Simulation summary

At the HSE06+D3 level, ordered ZnTe0.5Se0.5 (space group R3m, no. 160) (remark: without LO-TO splitting) shows a highest phonon wavenumber at q = 0 (without LO–TO splitting) of 224 cm⁻¹.

At the HSE level, Ag2SnSeS2 (space group Cmc21, no. 36) shows a heat of formation of -0.33 eV/atom.

According to r²SCAN, zinc polonide (space group F-43m, no. 216) has a net magnetic moment μ of 0.00 μB per atom.

At the r²SCAN level, Fe3CoAl4 (space group I4/mmm, no. 139) (remark: the magnetic order is undecided) shows a net magnetic moment μ of 0.41 μB per atom.

In the lab, Cu2ZnSnS4 (I-4) shows a thermal conductivity of 5.1 W/(m K) (single crystal, 295 K, 3-omega method). According to Slack's formula on r²SCAN's elastic constants, Cu2ZnSnS4 (space group I-4) has a lattice thermal conductivity at 300 K from the Slack model of 3.6 W/m·K.

At the HSE level, ilmenite-type CuVO3 (space group R-3, no. 148) shows a theoretical direct gap E_g^dir of 1.48 eV.

At the HSE level, P4ON6 (space group Pnnm, no. 58) shows a theoretical VBM–CBM gap of 6.02 eV.

According to r²SCAN, Ag2HgSiSe4(001) surface (space group I-42m, no. 121) has a surface energy γ of 0.22 J/m2.

At the r²SCAN level, VFe6Ge (space group P4/mmm) shows a volume of 12.0 A^3/atom.

According to Boltzmann equation in r²SCAN, ordered Mg0.5Cd0.25Zn0.25S (space group I-42m, no. 121) has a relative coherence contribution to the lattice thermal conductivity at 300 K (BTE, r2SCAN) of 1.00 %, a r2SCAN Boltzmann-transport lattice thermal conductivity anisotropy (highest/lowest direction) at 300 K of 1.34, a worst-direction phonon thermal conductivity k_ph at 300 K (Boltzmann transport, r2SCAN) of 8.12 W/m·K, a r2SCAN BTE mode-averaged phonon linewidth normalized by frequency at 300 K of 1.20 % and a r2SCAN direction-averaged lattice thermal conductivity κ_L at 300 K of 9.98 W/m·K.

According to r²SCAN, Fe4GeAs3 (space group R3, no. 146) (no spin) has a heat of formation of 0.30 eV/atom.

According to DD-RSH-CAM, potassium metaborate (space group R-3c, no. 167) has a theoretical VBM–CBM gap of 9.05 eV.

According to r²SCAN, Ti5GeSb2 (space group I4/mcm, no. 140) has a bulk elastic modulus of 130 GPa.

At the Boltzmann equation in r²SCAN+U level, α-MnB2O4 shows a coherence fraction κ_C/κ_L at 300 K (r2SCAN+U, BTE) of 26.00 % and an average frequency-normalised phonon broadening at 300 K from r2SCAN+U Boltzmann transport calculations of 1.70 %.

According to PBEsol, with HSE06's band energies, Al2S3 (space group R-3c) has an acoustic-mode share of the resistance to electron transport, to the nearest 5 percent of 0.00 %, an electron momentum relaxation time of 38 fs, an electron mobility along the highest-mobility axis (full matrix elements) of 160 cm² V⁻¹ s⁻¹, an abs(S) at n_e = 10¹⁸ cm⁻³ (same model) of 400 μV/K, a m*_DOS (electrons, HSE06 bands) of 0.77 m_e and a basal-plane electron mobility (tetragonal, trigonal or hexagonal crystal) of 130 cm² V⁻¹ s⁻¹.

According to PBEsol+U, on the structure from r²SCAN+U, of the electrons alone, at long wavelengths, Fe2GeO4 (space group Fd-3m) has a n_max − n_min of 0.001 and a refractive index (RI) of 2.203.

According to r²SCAN, YScSe3(111) surface (space group Pnma, no. 62) has a surface energy γ of 0.71 J/m2.

At the r²SCAN level, the (213) surface of ScHfRh2 (space group I4/mmm) shows an electron work function of 3.72 eV.

According to G₀W₀@r²SCAN (with r²SCAN's spin-orbit coupling added), ordered Sc0.25Ga0.75N (space group Cm, no. 8) has a theoretical G0W0+SOC direct band gap of 3.61 eV and a theoretical minimum direct gap minus fundamental gap from G0W0 with spin-orbit coupling of 0.10 eV.

At the r²SCAN level, Nb13Pd3 (space group R-3m, no. 166) shows a volume of 17.3 A^3/atom.

According to r²SCAN+rVV10, Li2Pd2Si (space group I4/mmm) has a volumetric mass density of 6.08 g/cc, a decomposition energy ΔE_d (compound minus competing phases) of 184 meV/atom, a cohesive energy per atom of 3.80 eV/atom and a total density of states (TDOS) at E_F of 0.34 per eV per atom.

According to anisotropic Eliashberg theory in r²SCAN, TiCu5 (space group P-62m, no. 189) (spin-orbit: if heavy) has a superconducting transition temperature from anisotropic Eliashberg theory in r2SCAN, including any correction for spin-orbit coupling of 0.5 K.

At the GGA-PBEsol level, MgRuSn4 (space group I4/mcm) shows a bulk elastic modulus of 85 GPa.

According to r²SCAN, WC-type ZrSe (space group P-6m2, no. 187) has a volume of 20.1 A^3/atom.

According to r²SCAN's bands fitted to HSE06's (with spin-orbit coupling), germanium diselenide (space group Fdd2, no. 43) has a band gap used in the calculation (HSE06 with spin-orbit coupling) of 2.50 eV.

According to r²SCAN, Sc4BSe3 (space group R-3m, no. 166) has an average interband ε_2 from 800 to 2500 nm of 22.8, a mean absorption cross section per unit volume of a small sphere in water at wavelengths from 700 to 1350 nm of 9.5 μm² per μm³ and a mean absorption cross section per unit volume of a small sphere in water at wavelengths from 400 to 700 nm of 24.7 μm² per μm³.

According to r²SCAN, Sc2TiIr5B2 (space group P4/mbm, no. 127) has a net magnetic moment μ of 0.00 μB per atom.

At the r²SCAN level, Sr2Rh12Bi7 (space group P-6) shows a heat of formation of -0.20 eV/atom.

According to r²SCANh, molybdenum sesquioxide (space group R-3c, no. 167) has a volume of 10.7 A^3/atom.

At the DD-RSH-CAM with spin-orbit coupling level, LiZn3GaS5 (space group P1, no. 1) shows a theoretical DD-RSH-CAM minimum direct gap minus fundamental gap of 0.00 eV.

At the r²SCAN level, Dy3CrO6 (space group R-3, no. 148) (remark: with a line 92% as strong at 450 cm⁻¹) shows a frequency of the most intense infrared-active mode of 360 cm⁻¹.

At the r²SCAN level, Zr5O2N(110) surface (space group C2/c, no. 15) shows a surface energy γ of 1.84 J/m2.